According to revPBE, aragonite CaCO3 in Pnma (remark: of the electrons alone, at long wavelengths) has a refractive index of 1.67 and a birefringence of 0.172. In experiments on it, the refractive index is 1.63 (aragonite, at 589 nm, single value) and the size of the birefringence is 0.156 (aragonite, at 589 nm).
At the r2SCANh level, spinel Na2MoO4 (remark: of the electrons alone, at long wavelengths) shows a refractive index of 1.66 and a birefringence of 0.000. In experiments on Na2MoO4 (Fd-3m), the refractive index is 1.714 (powder, at 589 nm, grain immersion).